With DFT-PBEsol, we obtain for tetragonal HfPt2Si2 [I4/mmm] a volume of 15.7 Å³ per atom.
Calculations on triclinic Y2AlInI8 [P-1] with rVV10 yield a volume of 41.6 Å³ per atom.
With TM, we obtain for orthorhombic MgCd2Te3 [Cmc2_1] (uniaxially strained by -2.25% along [001]) a volume of 33.7 Å³ per atom.
In experiments on CuAlCl4 (Pna21), the volume is 25.06 Å³/atom (293 K, diffraction). Calculations on tetragonal CuAlCl4 [I-4] with DFT-PBEsol yield a volume of 24.5 Å³ per atom.
With DFT-HSE06, we obtain for tetragonal AgAuSb [P4/nmm] a volume of 21.4 Å³ per atom.
Calculations on rhombohedral HgMg3S3Te [R3m] with DFT-PBEsol yield a volume of 25.4 Å³ per atom.
Calculations on monoclinic K2WO2F4 [C2/m] with SCAN+rVV10 yield a volume of 14.5 Å³ per atom.
Calculations on rhombohedral MgZnSe2 [R-3m] with r2SCAN+D3(BJ) yield a volume of 19.3 Å³ per atom.
With DFT-PBEsol, we obtain for orthorhombic Mg2Al5In [C222] a volume of 18.5 Å³ per atom.
With DFT-PBEsol, we obtain for tetragonal CaMgAsH [P4/nmm] a volume of 17.8 Å³ per atom.
With DFT-PBEsol, we obtain for monoclinic ZnHgSe2 [Cm] a volume of 25.4 Å³ per atom.
Calculations on ZnCd2Al3Bi3Te3 [Cm] with r2SCAN+D3(BJ)-ATM yield a volume of 32.0 Å³ per atom.
With MACE-MPA-0 (machine-learned potential), we obtain for tetragonal YSc2InN4 [P4/mmm] ((001) plane strained biaxially by +2%) a volume of 13.1 Å³ per atom.
Calculations on tetragonal Ca2LaLu [P4mm] with WC yield a volume of 35.1 Å³ per atom.
With DFT-PBEsol, we obtain for tetragonal Sr2Cr3As2O2 [I-4m2] ((001) plane strained biaxially by -1%) a volume of 15.9 Å³ per atom.
Calculations on CaIn2O4 [Cmcm] (+1.5% biaxial strain in the (100) plane) with SevenNet-l3i5+D3(BJ) (machine-learned potential) yield a volume of 13.1 Å³ per atom.